Zn2Si2PSb2As (C2, #5), (001) biaxial strain, ε = +4.5% by HSE06 hybrid DFT → calculated Eg 0.68 eV
TiAg8 (I4/mmm, #139) by HSE12 → calculated Eg 0.00 eV
NaPb4Ta3O12 (Im-3m) by r2SCAN meta-GGA → average electron effective mass 0.28 m_0
Ba2UCrO6 (Fm-3m, #225) by PBEsol+U+SOC → magnetization M 0.38 μB per atom
MgCdMn4S2Se4 (P1, #1) by r2SCAN meta-GGA (remark: not the ground state) → magnetization M 1.67 μB per atom
Sb2Ga2Se3Te3 (P2/m, #10), applied [010]–[100] shear of +1.8% by r2SCAN+D3(BJ) → mean distance to the closest neighbouring atom 2.692 Å, shortest Ga nearest-neighbour distance 2.538 Å, largest Ga–ligand distance in the first coordination shell 3.001 Å
Ga3AlTeSe3 (P3m1, #156), (0001) biaxial strain, ε = +0.5% by HSE06+D3 → a-axis length 3.857 Å, c-axis lattice parameter 33.23 Å, volumetric mass density 4.661 g/cm^3, mean distance to the closest neighbouring atom 2.492 Å, shortest Al nearest-neighbour distance 2.474 Å, largest Al–ligand distance in the first coordination shell 2.607 Å
Rb8SeSTe2 (P2/m, #10) by HSE06 hybrid DFT (remark: doubtful) → hole eff. mass (directional harmonic avg.) 2.554 m_0
CaAgAl4Ge2 (R-3m, #166) by DFT (PBEsol) → formation energy -0.27 eV/atom
Ca4Mg4Si3Ge (I4mm, #107), (001) biaxial strain, ε = +1% by r2SCAN0 → calculated Eg 1.24 eV
AgInZnSiTe4 (I-4, #82) by HSE06 hybrid DFT → formation energy -0.16 eV/atom
Ba2Ir2Al7Sn (P2/m, #10) by MACE-MPA-0 (machine-learned potential) → bulk modulus K 62 GPa
carbon dioxide-III (Cmce, #64), -1.2% [100] uniaxial strain by r2SCAN+D3(BJ) → hole eff. mass (directional harmonic avg.) 2.671 m_0, energy relative to the unstrained structure 0.285 meV atom⁻¹, σ (uniaxial, tension positive) -0.206 GPa
CaMnF6 (Fm-3m, #225) by vdW-DF-C09 (remark: doubtful) → hole eff. mass (directional harmonic avg.) 5.774 m_0
CoSb2-type iridium pernitride, -2.25% biaxial strain parallel to (100), zero out-of-plane strain by HSE06 hybrid DFT → calculated direct gap Eg,dir 1.852 eV, mean biaxial stress (tension positive) -27.15 GPa
iridium tetrafluoride (Fdd2, #43) by DFT-LDA → density of states N(E) averaged over approximately EF ± 0.2 eV 0.744 states/eV per atom, spin polarization around the Fermi energy -82.10 %
CsCl-type SrTe (Pm-3m), at 2 GPa by rMGGAC → calculated direct gap Eg,dir 1.128 eV; vs measured: SrTe (Fm-3m) at ambient pressure: smallest direct gap = 3.6 eV (optical spectroscopy)
A15 V3Au (Pm-3n), +1.5% biaxial strain in the (111) plane by DFT (PBEsol) → density of states N(E) averaged over approximately EF ± 0.2 eV 1.740 states/eV per atom, energy relative to the unstrained structure 4.295 meV atom⁻¹, mean biaxial stress (tension positive) 3.449 GPa
C6H6IP (P21/m, #11), at 1 GPa by RS-DDH → calculated direct gap Eg,dir 4.809 eV
cubic double perovskite ScPb2TaO6, at 3 GPa by HSE06 hybrid DFT → calculated Eg 3.67 eV
YAg3Al2 (Cmmm, #65) by PET-OMat-S (machine-learned potential) → bulk modulus K 88 GPa
Ga3AlSe2S2 (P3m1, #156), +1.2% [1-100] uniaxial strain by r2SCAN+D3(BJ) → average electron effective mass 0.50 m_0
SnGe2Si2 (Imm2, #44), +4.5% [100] uniaxial strain by GFN1-xTB (tight binding) → V/N 25.0 A^3/atom
C18H14O2S2 (P-1, #2), at 1 GPa by PBEsol+D3(BJ) → hole eff. mass (directional harmonic avg.) 1.476 m_0